Computed values

| crystal | space group | system | theory | V/N [Å³/atom] | measured |
|---|---|---|---|---|---|
| LaZrSi3 | P63/mmc, no. 194 | - | PET-OMAD-S (machine-learned potential) | 20.3 | - |
| Y2ScInN4 | Pmmm, no. 47 | - | GGA-PBEsol | 13.2 | - |
| cubic rubidium hexafluorogermanate | - | - | GGA-PBEsol | 17.2 | Rb2GeF6 (P63mc): volume = 16.35 Å³/atom (diffraction) |
| TiRuTe | F-43m | - | GGA-PBEsol | 18.7 | - |
| BaSrCaS3 | C2/m, no. 12 | - | mBEEF | 28.3 | - |
| KMg3ZnPAs2 | Pmm2, no. 25 | - | vdW-DF3-opt1 | 23.0 | - |
| RbFeO3 | R-3m, no. 166 | - | HSE06 | 13.9 | - |
| FeNiP | P4/nmm, no. 129 | - | SevenNet-l3i5 (machine-learned potential) | 10.8 | - |
| CaGeTeSe | P2/m | - | WC | 26.4 | - |
| V2CAl | R-3m, no. 166 | - | r²SCAN | 12.1 | - |
| MgZn2F6 | P-31m | at 12 GPa | vdW-DF-cx | 10.4 | - |
| Cu2O3 | Fdd2 | - | PET-OMAD-S (machine-learned potential) | 9.7 | - |